Computed values

Formula	Space group	System	Method	Remark	Result	measured
CdZnTe2	R3m	-1.2% biaxial strain in the (0001) plane	bond-order (force field)	-	volume 30.2 Å³ per atom	-
orthorhombic MnCoB₂	No. 31	-	GGA-PBEsol	-	density 7.156 g/cm³; mean distance to the nearest neighbour 1.962 Å; lattice constant a 3.016 Å; lattice constant b 5.237 Å; lattice constant c 3.982 Å; mean distance from the Mn site to its 7 nearest neighbours 2.153 Å	-
tetragonal Pb₂ZrTiO₆	No. 123	-	PBE0	-	theoretical smallest direct gap 4.017 eV	-
monoclinic Ga₂GeSiO₇	No. 8	-	MACE-MPA-0 (machine-learned potential)	-	lowest optical phonon at the zone centre (negative if imaginary) -34.33 cm⁻¹	-
cubic Ba₂BiTaSe₆	No. 225	-	GGA-PBE	-	hole mass (harmonic mean over directions) 0.492 m_e	-
trigonal Zr₃W₃Al₂C₄	No. 164	-	PET-OMat-S (machine-learned potential)	-	volume 14.0 Å³ per atom	-
tetragonal W₃NbC₄	No. 123	-	MACE-MPA-0 (machine-learned potential)	-	elastic constant C44 0.71 GPa	-
trigonal Co₅Pd	No. 164	-	EAM (force field)	-	volume 11.9 Å³ per atom	-
tetragonal Hf₉Fe₈Ni₃	No. 87	-	GGA-PBE	-	largest spin moment on one atom 0.370 μB	-
TiNb2Mo5	Cm	-1.6% biaxial strain in the (001) plane	r²SCAN	-	longest distance from Nb to its first shell of neighbours 3.291 Å; strain normal to the (001) plane 1.601 %	-
orthorhombic Zr₂NbSiO₈	No. 65	-	SevenNet-l3i5 (machine-learned potential)	-	volume 11.6 Å³ per atom	-
orthorhombic AuHO	No. 39	-2.4% (100) biaxial strain, out-of-plane dimension fixed	optB86b-vdW	-	theoretical band gap 0.18 eV	-
HfMn6Sn6	P6/mmm	+1.5% biaxial strain in the (0001) plane, other dimensions held	GGA-PBE	-	density of states within about 0.4 eV of the Fermi level 0.587 states/eV per atom; spin polarisation near the Fermi level -4.75 %; largest spin moment on one atom 2.403 μB; energy relative to the unstrained cell 6.511 meV/atom; mean in-plane stress, positive in tension 4.041 GPa	unstrained HfMn6Sn6 (P6/mmm): ordered moment = 2.18 μB (for Mn, at 2 K, by neutron diffraction)
trigonal FeMn₂	No. 164	-	GGA-PBE	doubtful	elastic Debye temperature 603.5 K	-
rhombohedral TeSO₆	No. 148	-	GGA-PBEsol	-	static permittivity 21.5	-
In8Se5S3	P3m1	-	MACE-MPA-0+D3(BJ) (machine-learned potential)	-	bulk modulus 28 GPa	-
orthorhombic Si₂CN₄	No. 41	+3.6% (001) biaxial strain, out-of-plane dimension fixed	GGA-PBE	-	theoretical smallest direct gap 4.194 eV	-
Ge5SnN8	Pm	-	revPBE	-	energy of formation 0.23 eV per atom	-
zinc-blende AlP	F-43m	-1.5% uniaxial strain along [001]	GGA-PBE	-	energy relative to the unstrained cell 1.249 meV/atom; uniaxial stress, positive in tension -1.238 GPa	-
Pb3ZrTi2O9	P4mm	+1.6% uniaxial strain along [001]	GGA-PBE	-	volume 14.6 Å³ per atom	-
tetragonal Mo₃Nb₃CN₅	No. 99	-	PET-OMat-S (machine-learned potential)	-	elastic constant C44 33.29 GPa; Poisson's ratio (Hill average) 0.360	-
GeSiC2	P63mc	-	AM05	-	theoretical band gap 2.25 eV	-
cubic CoAl	No. 198	+1% strain applied along the [001] axis	GGA-PBEsol	-	volume 11.8 Å³ per atom	-
rhombohedral Hf₄TaC₅	No. 166	-	GGA-PBE	-	energy of formation -0.96 eV per atom	-